cubic carbon bisulfide (CS₂) [Pa3̄]
functional: MACE-MPA-0+D3(BJ) (machine-learned potential)
volume: 27.5 A^3/atom

YSc5WO12 [P1]
functional: r2SCAN+rVV10
volume: 11.6 A^3/atom

tetragonal PtAuAgIn [P4₂/mmc]
functional: DFT (r2SCAN)
volume: 17.4 A^3/atom

monoclinic ordered SrZn₀.₅Cd₁.₅AlSi [C2]
functional: PET-OMat-S (machine-learned potential)
volume: 22.9 A^3/atom

HfSn2Se5Te [Cm]
functional: rVV10
volume: 28.1 A^3/atom

KAuCl2 [R-3m]
functional: DFT (LDA)
volume: 34.0 A^3/atom

Mg3BN3 [P63/mmc], +3% uniaxial strain along [1-100]
functional: PET-OMat-S (machine-learned potential)
volume: 12.8 A^3/atom
observed: unstrained Mg3BN3 (P63/mmc): volume = 12.46 Å³/atom (diffraction)

LaCo2PbSi [I4mm]
functional: DFT (PBEsol)
volume: 18.3 A^3/atom